## zinc blende AlAs (space group F-43m), (110) surface, 4.0 Å thick film
HSE06@PBE results
electron affinity: 3.4 eV
measured: AlAs (zincblende, F-43m): electron affinity 3.51 eV (298 K)

## ordered In0.75Ga0.25P (space group Cm), (010) surface, 10.2 Å thick film
DFT-r2SCAN results
electron affinity: 3.8 eV

## hexagonal GeO2, (0001) surface, 9.5 Å thick film
HSE06@PBE results
electron affinity: 4.2 eV

## ZrTiO4 (space group P21/m), (010) surface, 3.8 Å film
DFT-r2SCAN results
electron affinity: 3.4 eV

## HfSSe (space group P21/m), sheet, 1 layer
DFT (LDA) results
electron affinity: 5.4 eV

## BeZn2SSe2 (space group P3m1), (11-20) surface, 3.8 Å thick film
PBEsol+D3(BJ) results
electron affinity: 3.1 eV

## Si3GeSn2 (space group P3m1), (11-20) surface, 8.3 Å film, hydrogen-capped
DFT-PBE results
electron affinity: 3.4 eV

## ordered Sn0.25Ge0.75 (space group R3m), (11-20) surface, H-terminated 6.3 Å slab
r2SCAN+rVV10 results
electron affinity: 3.5 eV

## Bi2Se3, sheet
DFT-PBEsol results
electron affinity: 5.1 eV

## zinc blende Si0.5Ge0.5 (space group F-43m), (110) surface, H-terminated 7.9 Å slab
DFT (LDA) results
electron affinity: 3.5 eV

## InAl2PAs2 (space group Cm), (010) surface, 4.1 Å thick film
PBE+D4 results
electron affinity: 3.6 eV

## WMoO6 (space group Pm), sheet, 1 layer
DFT (LDA) results
remark: doubtful
electron affinity: 8.0 eV

## K4ZnP2 (potassium zinc phosphide) (space group R-3m), (11-20) surface, 14.2 Å thick film
DFT-r2SCAN results
electron affinity: 2.0 eV

## ordered Ga0.25Al0.75N (space group Cm), (010) surface, 7.8 Å thick film
DFT-PBEsol results
electron affinity: 3.3 eV

## ordered Sn0.25Si0.75 (space group P3m1), (11-20) surface, H-terminated 8.0 Å slab
DFT-PBE results
electron affinity: 3.2 eV

## YAlO3 (yttrium aluminum oxide) (space group R-3c), (11-20) surface, 8.0 Å thick film
DFT (LDA) results
electron affinity: 3.0 eV

## NaBiSe2 (sodium bismuth selenide) (space group R3m), (11-20) surface, 7.4 Å thick film
HSE06@PBE results
electron affinity: 3.4 eV

## Janus PtSSe (space group P3m1), freestanding sheet, number of layers: 2
DFT-PBE results
remark: doubtful
electron affinity: 5.4 eV

## ordered GaTe0.5Se0.5 (space group R3m), freestanding sheet, number of layers: 3
vdW-DF2 results
remark: doubtful
electron affinity: 3.9 eV

## PbBr2, sheet
HSE06@PBE results
electron affinity: 4.0 eV

## Sc2Se2Te (space group I-4m2), (100) surface, 4.1 Å film
DFT-PBE results
electron affinity: 4.3 eV

## CrSBr (space group Pmmn), freestanding sheet, number of layers: 2
DFT (LDA) results
electron affinity: 5.8 eV

## β-SiC, (110) surface, H-terminated 7.7 Å slab
SCAN results
electron affinity: 2.9 eV

## zinc-blende InP (space group F-43m), (110) surface, 10.4 Å film
HSE06@PBE results
electron affinity: 3.9 eV
measured: electron affinity 4.4 eV ((110) face, derived from the photoelectric threshold)

## MgSb2O6 (space group P42/mnm), (100) surface, 9.5 Å thick film
MS2 results
electron affinity: 6.3 eV

## zinc blende InSb (space group F-43m), (110) surface, 4.6 Å thick film
r2SCAN+rVV10 results
electron affinity: 3.7 eV
measured: electron affinity 4.59 eV (single crystal, (110) face, photoelectric threshold minus gap)

## GeSiO4 (space group Pc), (010) surface, 21.4 Å film
DFT-PBE results
electron affinity: 5.2 eV

## Al6SbP2As3 (space group P31m), (10-10) surface, 12.0 Å film
HSE06@PBE results
electron affinity: 3.6 eV

## anatase HfO2 (space group I41/amd), (110) surface, 7.1 Å film
r2SCAN+rVV10 results
electron affinity: 2.4 eV
measured: HfO2 (phase not stated): electron affinity 2.7 eV

## AlS (aluminum sulfide), freestanding sheet
DFT-PBEsol results
electron affinity: 4.2 eV

## InGa2N3 (indium gallium nitride) (space group Imm2), (010) surface, 5.0 Å thick film
DFT-PBE results
electron affinity: 4.8 eV

## BaPbH6 (space group R-3m), (11-20) surface, 10.9 Å film
PBE+D3(BJ) results
electron affinity: 4.4 eV